Computed values

When Te on the S site (site 2 of 5) in Sn₃Ge₂S₅Se₅ (No. 1) (1 in every 10 substituted) is calculated with r²SCAN+rVV10 (remark: doubtful: it includes the strain energy of another functional's geometry), the substitution energy is 0.8 eV.
We ran HSE06 hybrid DFT on a neutral Zn-on-Zr antisite in ZrAgZn2 (P4/mmm) (32-atom cell, from the pure elements) (remark: doubtful: it includes the strain energy of another functional's geometry) and found that its defect formation energy is 0.5 eV.
We ran r2SCAN meta-GGA on Ca4FeMnNiC5 (Cm) (remark: doubtful: the cell and its end members may not have kept one structure) and found that its energy of mixing from Ca4FeNi2C5 and Ca4FeMn2C5 in the C2/m structure is 4.710 meV/atom.
We ran r²SCAN+D3(BJ) on Sb2Te2Se (Cm) and found that its volume is 31 Å³ per atom. Experiment gives Sb2Te2Se (R-3m) a volume of 30.32 Å³/atom (302 K, diffraction).
When a neutral Se vacancy (next to 2 Bi and 1 In) in Bi₂InSe₄I (No. 12) (periodic cell with 24 atoms) is calculated with HSE06 hybrid DFT, the calculated widest gap near the Fermi level is 1.235 eV and the calculated gap between filled and empty levels is 1.235 eV.
When the (010) Ge₄S₂SeTe surface (No. 11) (film thickness 9.8 Å) is calculated with HSE06 hybrid DFT, the electron affinity is 4.0 eV.
We ran mBJ on CsRbCuAuCl₆ (No. 119) and found that its mean electron mass is 0.46 electron masses.
When the barium strontium gold oxide Ba₄SrAu₂O₈ (No. 139) is calculated with r2SCAN meta-GGA, the lattice constant a is 8.554 Å and the lattice constant c is 6.987 Å.